CsGaSe<sub>2</sub>-mC64 was studied in r²SCAN, where its volume equals 32 A^3/atom. Within r²SCAN, TiTa35InSi17C18 [P3m1] is found to have a volume of 14 A^3/atom. hexagonal Ta<sub>4</sub>PtC<sub>3</sub> [P6<sub>3</sub>/mmc, no. 194] was studied in r²SCAN, where its volume equals 13 A^3/atom. Ba7Ga6C36 [P-62m] was studied in r²SCAN, where its volume equals 15 A^3/atom. Within r2SCAN+rVV10, monoclinic Cs<sub>4</sub>Bi<sub>2</sub>O<sub>5</sub> [C2/m, no. 12] is found to have a volume of 26 A^3/atom. Within r2SCAN+rVV10, monoclinic PSeBr [P2<sub>1</sub>/c, no. 14] is found to have a volume of 28 A^3/atom. Within r²SCAN, orthorhombic La<sub>2</sub>ZnO<sub>4</sub> [Cmce, no. 64] is found to have a volume of 14 A^3/atom. Ca5Mg4Ge4 [I4/m] was studied in r²SCAN, where its volume equals 24 A^3/atom. Within r²SCAN, trigonal MnPd<sub>12</sub>Au<sub>8</sub>In<sub>3</sub> [P3m1, no. 156] is found to have a volume of 16 A^3/atom. Within r2SCAN+D4, monoclinic Nb<sub>2</sub>PtTe<sub>6</sub> [C2/m, no. 12] is found to have a volume of 28 A^3/atom. tetragonal CuMg<sub>4</sub>Zn<sub>12</sub>Be<sub>2</sub>AlTe<sub>20</sub> [I-4, no. 82] was studied in r²SCAN, where its volume equals 29 A^3/atom. rhombohedral Li<sub>14</sub>Pt<sub>3</sub>Au<sub>2</sub>B<sub>10</sub>C<sub>10</sub> [R-3m, no. 166] (spin-restricted) was studied in r2SCAN+D4, where its volume equals 9 A^3/atom. Within r2SCAN+rVV10, PtBi2 [P31m] is found to have a volume of 26 A^3/atom. Measurements on PtBi2 (Pa-3) find a volume of 25.08 Å³/atom (diffraction). Within r²SCAN, Zr3NbMoMnGe3 [Immm] is found to have a volume of 18 A^3/atom. Within HSE06, Al2O3 [Pna21] is found to have a volume of 9 A^3/atom. Experiment gives it a volume of 8.97 Å³/atom (diffraction). Cd16Ge15RuN32 [P1] was studied in r2SCANh, where its volume equals 13 A^3/atom. Within HSE06, BiTeOF7 [Cc] is found to have a volume of 18 A^3/atom. Within HSE06+D3, TlIn2(OH)F8·H2O [P21/m] is found to have a volume of 14 A^3/atom. Within r²SCAN, orthorhombic LiZn<sub>5</sub>Ti<sub>12</sub>O<sub>30</sub> [Amm2, no. 38] is found to have a volume of 11 A^3/atom. tetragonal HgBe<sub>2</sub>Te<sub>3</sub> [I-4m2, no. 119] was studied in r²SCAN, where its volume equals 26 A^3/atom. Within r²SCAN, cubic Hf<sub>4</sub>C<sub>3</sub>N [Pm-3m, no. 221] is found to have a volume of 12 A^3/atom. Within r²SCAN, TaRh2Pt [P4/mmm] (no spin) is found to have a volume of 15 A^3/atom. Within r²SCAN, trigonal Ni<sub>6</sub>Rh<sub>3</sub>Sb<sub>7</sub>Te<sub>5</sub> [P31m, no. 157] is found to have a volume of 20 A^3/atom. monoclinic Sc<sub>2</sub>Ga<sub>4</sub>O<sub>9</sub> [C2/m, no. 12] was studied in HSE06, where its volume equals 11 A^3/atom.